DFT results

## Ag$_2$Ge$_3$HgYb$_3$ (space group Amm2)
HSE06 results
average volume per atom: 22.1 Å³ per atom

## F$_4$NiSr (space group Cmc2$_1$), (010) surface, film 14.3 angstroms in thickness
LDA results
remark: not the ground state; doubtful: it includes the strain energy of another functional's geometry
surface energy σ: 0.60 J/m²

## ScSe$_2$ (space group P-1), atomically thin sheet, 2 layers thick
r2SCAN results
m$_h$* (harmonic average over directions): 1.172 m_0

## HLaS$_2$ (space group P2$_1$/m), neutral sulfur vacancy (next to 4 La), 32-atom simulation cell
HSE06 results
calculated max. energy gap near E$_F$: 2.955 eV
calculated energy gap between occupied and unoccupied states: 0.280 eV
net spin magnetic moment per cell: 0.000 Bohr magnetons
largest local magnetic moment (spin contribution): 0.012 Bohr magnetons

## AgIn2Te3I (space group Cm), (010) surface, 8.9 Å film
PBEsol results
⟨d$_{NN}$⟩: 2.718 Å
separation of the film's two opposite outermost atomic planes: 7.772 Å
shortest nearest-neighbor distance: 2.614 Å

## hafnium digermanide, thin (100)-oriented layer, thickness: approx. 8 Å
LDA results
workfunction: 4.75 eV

## BaNiO2, (100) thin film, about 14 Å thick, with selenium in place of the outermost oxygen
HSE06 results
net magnetization: 0.00 μB per atom

## Mg3Bi2 (space group R-3c), (0001) surface, 8.6 Å film
HSE06 results
ionization energy: 4.47 eV

## Ag$_4$Pd$_5$ (space group I4/mmm), (100) surface, film 8.4 angstroms in thickness
r2SCAN results
⟨d$_{NN}$⟩: 2.751 Å
separation of the film's two opposite outermost atomic planes: 7.182 Å
shortest nearest-neighbor distance: 2.725 Å

## Ag$_4$Cd$_2$GeS$_4$Se$_4$Si (space group Amm2)
r2SCAN results
average volume per atom: 24.3 Å³ per atom

## MnPt3Cu (space group Cmcm)
PBEsol results
remark: not the ground state
net magnetization: 0.74 μB per atom

## gamma-nickel orthosilicate
r2SCAN results
Voigt-Reuss-Hill Poisson ratio ν$_{VRH}$: 0.296
aggregate compressional wave velocity V$_P$: 8.328 km/s
polycrystalline transverse sound velocity: 4.481 km/s
Debye temperature from elastic wave velocities: 708.5 K
experiment: longitudinal speed of sound = 8.21 km/s (spinel, polycrystal, sample density 5.12 g/cm3), transverse speed of sound = 4.5 km/s (spinel, polycrystal, sample density 5.12 g/cm3), Debye temperature = 708 K (single crystal, from elastic constants, mean sound speed from measured single-crystal elastic constants); Ni2SiO4 (olivine, Pnma): Poisson's ratio = 0.29 (single crystal, 298 K, Hill average of single-crystal constants, Brillouin scattering)